cubic perovskite lead metastannate by HSE06 => computed E_g (direct) 3.210 eV [experiment: PbSnO3 (Fd-3m): band gap = 2.8 eV (powder, UV-vis diffuse reflectance)]
SnSi11 (tin silicide) (R3, No. 146), +3% biaxial strain in the (0001) plane by RPBE => computed E_g (direct) 0.456 eV